[rev-vdW-DF2] PbHgS₂ in #160: average volume per atom = 30.6 Å^3/atom
[GGA-PBEsol] NiPdSi in #216, at the lattice parameters of PtPdSi (remark: without LO-TO splitting): highest optical phonon frequency at Γ = 300 cm-1
[GGA-PBE] PbP in #225, under 4 GPa pressure: bulk modulus = 78 GPa
[SevenNet-0+D3(BJ) (machine-learned potential)] Si₃N₄ in #220, at the lattice parameters of Ge₃N₄ (remark: without LO-TO splitting): highest optical phonon frequency at Γ = 717 cm-1 [observed: unstrained Si3N4 (P63/m): highest zone-centre phonon 1047 cm⁻¹ (Raman)]
[GGA-PBE] AlBN2 in R3m, -1% biaxial strain in the (0001) plane (remark: without LO-TO splitting): highest optical phonon frequency at Γ = 1008 cm-1
[GGA-PBEsol] wurtzite InN in #186, biaxial ε_∥ = +1.2%, (0001) plane: elastic strain energy = 3.204 meV per atom, direction-averaged in-plane stress σ_ip (positive for tension) = 2.903 GPa
[HSE06@PBE] Li2HfWO6 in R3, +4.5% shear strain between [0001] and [1-100]: calculated band-gap energy = 4.88 eV
[DFT-LDA] MgZnSSe in #156: average volume per atom = 21.8 Å^3/atom
[GGA-PBEsol] wurtzite InSb, -1.5% strain applied along the [11̄00] axis: elastic strain energy = 1.269 meV per atom, σ (uniaxial, tension positive) = -0.819 GPa
[WC] BaGa₂H₂ in #164 (remark: doubtful: it includes the strain energy of another functional's geometry): E_f = -0.47 eV per atom
[GGA-PBE] C15 NbCo₂ in #227, biaxial ε_∥ = -1.5%, (001) plane (remark: doubtful): net magnetic moment μ = 0.00 Bohr magnetons per atom
[PBE+D3] SnO in Pmn21, +5.4% shear strain between [001] and [100] (remark: doubtful: it relaxed to a cell whose proportions differ from the given one's by over 8%): elastic strain energy = 4.200 meV per atom, shear stress τ = 1.230 GPa
[GGA-PBE] ReWMo2S8 in P-6m2 (remark: doubtful: it includes the strain energy of another functional's geometry): E_f = -0.76 eV per atom
[SCAN] MgBe₂As₂ in #164 (remark: without LO-TO splitting): highest optical phonon frequency at Γ = 478 cm-1
[GGA-PBE] AgCuAs₂S₂ in #31, biaxial ε_∥ = +0.5%, (001) plane: unit-cell parameter a = 3.906 Å, unit-cell parameter b = 11.94 Å, cell parameter along the c axis = 5.658 Å, volumetric mass density = 4.851 g/cm3, ⟨d_NN⟩ = 2.328 Å, shortest bond length from S to its first coordination sphere = 2.253 Å
[MACE-MPA-0+D3(BJ) (machine-learned potential)] MgZn₂Se₃ in #156: bulk modulus = 59 GPa
[HSE06@PBE] HfZrGe2S8 in P2: calculated direct band gap = 2.119 eV
[rev-vdW-DF2] AlB₂As₃ in #63: volumetric mass density = 3.792 g/cm3, ⟨d_NN⟩ = 2.032 Å, unit-cell parameter a = 3.558 Å, unit-cell parameter b = 19.27 Å, cell parameter along the c axis = 6.981 Å, average As-site bond length (first coordination sphere) = 1.996 Å
[GGA-PBE] cubic ScN (remark: without LO-TO splitting): highest optical phonon frequency at Γ = 283 cm-1 [observed: ScN (Fm-3m): highest zone-centre phonon 340.7 cm⁻¹ (film, spectroscopic ellipsometry)]
[GGA-PBE] Ti₄Ni₃P₈ in #115: unit-cell parameter a = 3.483 Å, cell parameter along the c axis = 16.89 Å, volumetric mass density = 4.985 g/cm3, ⟨d_NN⟩ = 2.384 Å, shortest bond length from Ni to its first coordination sphere = 2.175 Å, longest Ni–X distance (X = first-shell neighbor) = 2.463 Å
[PET-OMat-S (machine-learned potential)] Ta₇TiC₈ in #47: lowest zone-centre optic mode frequency (negative when imaginary) = 78.14 cm-1
[RPBE] rock salt ErSb in #225, biaxial ε_∥ = -1%, (111) plane: net magnetic moment μ = 1.36 Bohr magnetons per atom
[rev-vdW-DF2] AgGaSeTe in #8: Ag-site bond length averaged over the 4 nearest neighbours = 2.766 Å
[GGA-PBEsol] RbInCu₂O₄ in #38: average volume per atom = 13.7 Å^3/atom
[GGA-PBEsol] MgMnO2 in C2/m: calculated band-gap energy = 0.98 eV
[r²SCAN] RhPt2Al in P3m1, at 10 GPa: density of states within about 0.2 eV of the Fermi energy = 0.720 states/eV per atom, mean Fermi speed = 4.777 10⁵ m/s
[GGA-PBE] Co₂NiSi₆ in #139, -2% strain applied along the [100] axis: average volume per atom = 12.8 Å^3/atom
[PET-MAD-S 1.6 (machine-learned potential)] ordered AlP₀.₅As₀.₅ in #160, biaxial ε_∥ = +0.5%, (0001) plane: average volume per atom = 21.9 Å^3/atom
[PET-MAD-S 1.6 (machine-learned potential)] TaNb₂N₃ in #155, biaxial ε_∥ = -2%, (0001) plane: average volume per atom = 10.5 Å^3/atom
[SCAN] PdNiSn₂ in #31 (remark: doubtful: it includes the strain energy of another functional's geometry): E_f = -0.33 eV per atom
[MACE-MPA-0 (machine-learned potential)] BaSrHf₂O₆ in #65: bulk modulus = 154 GPa
[vdW-DF-cx] Bi₂FeAlO₆ in #146, +3% biaxial strain in (0001), no Poisson relaxation (remark: not the ground state): net magnetic moment μ = 0.50 Bohr magnetons per atom